Calculated properties

crystal; space group; method; result; experiment
C16H11N4O3Re; P-1; r2SCAN+rVV10; "NN C–H separation 1.08 Å; NN C–O separation 1.16 Å; NN C–N separation 1.33 Å; NN Re–C separation 1.91 Å"; -
Bi2S3; R-3m; r2SCAN+rVV10; "Pugh ratio (K/G) 1.65; longitudinal sound velocity 3.13 km/s; sound velocity vT (shear mode) 1.81 km/s; average speed of sound 2.01 km/s; Debye temperature θD 202 K; minimum lattice thermal conductivity κ_min 0.43 W/m·K"; Bi2S3 (Pnma): longitudinal speed of sound = 2.864 km/s, transverse speed of sound = 1.6 km/s, mean speed of sound = 1.781 km/s